| Crystal | Symmetry | Case | Functional | Remark | Result | measured |
|---|---|---|---|---|---|---|
| NaBa4Sb3O12 | Im-3m, cubic | - | HSE06+D3 | - | high-frequency relative permittivity 3.79 | - |
| wittichenite BiCu3S3 | - | - | AM05 | - | a-axis lattice constant 6.571 Å; unit-cell edge length b 7.421 Å; c lattice constant 10.491 Å | a = 6.706 Å (300 K, powder XRD, on the paper's own axes) |
| 2MC-Sb5O7I | - | - | RPBE | it relaxed far from the starting structure | volume 26.2 A^3/atom | volume 19.20 Å³/atom (diffraction) |
| calcium iridate | Cmcm, orthorhombic | - | r²SCAN+D4 | - | K0 183 GPa | bulk modulus 181 GPa (single crystal, single-crystal compression to 8 GPa) |
| Sr2ZnSn2OS6 | P-421m, tetragonal | - | revPBE | - | a-axis lattice constant 9.884 Å; c lattice constant 6.503 Å | a = 9.664, c = 6.33 Å (tetragonal) |
| rock-salt strontium sulphide | Fm-3m, cubic | r2SCAN+rVV10 optimized structure | CAM-B3LYP | - | theoretical energy band gap 6.31 eV | band gap 4.1 eV |
| rhombohedral BiFeO3 | R3c | - | vdW-DF3-opt2 | - | a-axis lattice constant 5.578 Å; c lattice constant 13.720 Å | a = 5.579, c = 13.869 Å (rhombohedrally distorted perovskite, hexagonal setting, X-ray diffraction) |
| rock-salt YSb | Fm-3m | - | HSE06+D3 | - | a-axis lattice constant 6.084 Å | a = 6.165 Å (single crystal, 293 K, single-crystal X-ray diffraction) |
| La3CuGeSe7 | P63, hexagonal | - | AM05 | - | volume 25.0 A^3/atom | volume 25.46 Å³/atom (diffraction) |
| yttrium iron garnet (Y3Fe5O12) | - | - | HSE06+D3 | - | theoretical energy band gap 3.19 eV | band gap 2.8 eV |
| Ca3Fe2Si3O12 | Ia-3d, cubic | - | rVV10 | - | rigidity modulus μ of the isotropic aggregate 77.0 GPa; orientation-averaged Young's modulus 195 GPa; isotropic Poisson's ratio 0.269; C11 253 GPa; C12 85.3 GPa; C13 85.3 GPa | shear modulus 90 GPa (andradite garnet), C11 289 GPa (andradite, garnet, single crystal, 298 K, 96 mol% andradite), C12 92 GPa (andradite, garnet, single crystal, 298 K, 96 mol% andradite) |
| Co2Al5 | P63/mmc, hexagonal | - | HSEsol | - | a-axis lattice constant 7.542 Å; c lattice constant 7.472 Å | a = 7.68 Å (hP28) |
| CaC2-type gadolinium dicarbide | - | - | MACE-MPA-0 (a learned potential that was trained on PBE), at its own relaxed structure and not DFT's | - | volume 14.6 A^3/atom | - |
| rock-salt VO | Fm-3m | - | rev-vdW-DF2 | - | heat of formation -1.82 eV/atom | formation enthalpy -431.8 kJ/mol (face-centred cubic, 298 K) |
| perite (PbBiO2Cl) | - | at the r2SCAN geometry | B3LYP | - | theoretical energy band gap 3.57 eV | optical gap 2.45 eV (at an unstated temperature, by diffuse reflectance, on a powder) |
| Nowotny–Juza LiCdP | - | - | HSE06+D3 | - | heat of formation -0.56 eV/atom | - |